First-principles data

With DFT (r2SCAN), we obtain for Sn substituting for In in In2Al3Sb5 [Cm] (1 in 6) a unit cell dimension a of 7.745 Å, a unit-cell edge length b of 22.52 Å, a lattice parameter c of 4.468 Å, a mean distance between the dopant and its 4 nearest neighbours of 2.889 Å and a relative variation of the volume per atom of 0.947 %.

Calculations on Se substituting for Te (site 1 of 6) in ScBi2SbTe6 [Pm] (1 in 24) with r2SCAN+D3(BJ) yield a unit cell dimension a of 7.465 Å, a unit-cell edge length b of 4.265 Å, a lattice parameter c of 10.71 Å, a mean distance between the dopant and its 6 nearest neighbours of 3.114 Å and a relative variation of the volume per atom of -0.648 %.

With DFT (PBEsol), we obtain for BaAgI3 [C2/m, #12] a unit cell dimension a of 14.71 Å, a unit-cell edge length b of 10.45 Å and a lattice parameter c of 5.079 Å.

With DFT (r2SCAN), we obtain for Al-site Pb (site 1 of 3) in Ni4AuAl3 [P4/mmm, #123] (1 out of 12) a unit cell dimension a of 3.978 Å, a lattice parameter c of 6.380 Å, a mean distance between the dopant and its 8 nearest neighbours of 2.556 Å and a relative variation of the volume per atom of 2.863 %.

Calculations on Te-site Sb in Cd3ZnSe2Te2 [Amm2, #38] (1 out of 8) with DFT (r2SCAN) yield a unit cell dimension a of 4.372 Å, a unit-cell edge length b of 8.764 Å, a lattice parameter c of 12.62 Å, a mean distance between the dopant and its 4 nearest neighbours of 2.730 Å and a relative variation of the volume per atom of -0.163 %.

Calculations on Ag-site Cu (4-fold site) in CaAg5F8 [I-4, #82] (1 out of 10) with DFT (PBEsol) yield a unit cell dimension a of 6.836 Å, a lattice parameter c of 8.010 Å, a mean distance between the dopant and its 4 nearest neighbours of 1.910 Å and a relative variation of the volume per atom of -4.776 %.

In experiments on WIr3 (P63/mmc), a = 5.499, c = 4.394 Å (powder, time-of-flight neutron diffraction). Calculations on D019 WIr3 [P63/mmc, #194] with DFT (r2SCAN) yield a unit cell dimension a of 5.510 Å, a lattice parameter c of 4.396 Å, a mass density of 21.86 g/cc, a mean nearest-neighbor separation of 2.712 Å and a W–neighbour distance averaged over the 12 closest atoms of 2.735 Å.

Calculations on RbCaH6N3 [C2/c, #15] with DFT (PBEsol) yield a unit cell dimension a of 7.053 Å, a unit-cell edge length b of 11.61 Å and a lattice parameter c of 6.604 Å.